DFT results

1. Hf3Zr2N5 (space group C2/m), -2% uniaxial strain along [100]: AM05 calculated band gap 0.00 eV
2. tantalum dioxychloride (space group P4/mmm): r2SCAN mass density 5.570 g/cm³, mean nearest-neighbor separation 2.069 Å, lattice parameter a 3.858 Å, length of lattice vector c 4.976 Å, average Cl-site bond length (2 nearest neighbors) 2.488 Å
3. In<sub>2</sub>PSb (space group R3m), +1% biaxial strain parallel to (0001): r2SCAN N(E) within ~0.2 eV of E<sub>F</sub> 0.033 states/eV per atom
4. InAlO<sub>3</sub> (space group R3c): PBEsol (remark: without LO-TO splitting) highest optical phonon frequency at Γ 676 cm⁻¹
5. MoSSe (space group P3m1), -0.5% biaxial strain parallel to (0001): PET-OMat-S+D3(BJ) (machine-learned potential) volume per atom 18.4 A^3/atom
6. NiMnTe<sub>2</sub> (space group P-3m1): r2SCAN (remark: doubtful: it includes the strain energy of another functional's geometry) heat of formation -0.26 eV/atom
7. perovskite-type RbNbO3 (space group Amm2): PBEsol lattice parameter a 3.982 Å, b lattice parameter 5.794 Å, length of lattice vector c 5.823 Å, mass density 5.596 g/cm³, mean nearest-neighbor separation 2.079 Å [expt.: a = 3.991, b = 5.822, c = 5.864 Å (300 K, diffraction, on the paper's own axes)]
8. NiAs-type scandium monotelluride: LDA N(E) within ~0.2 eV of E<sub>F</sub> 0.791 states/eV per atom, mean carrier speed at the Fermi energy 3.141 10⁵ m/s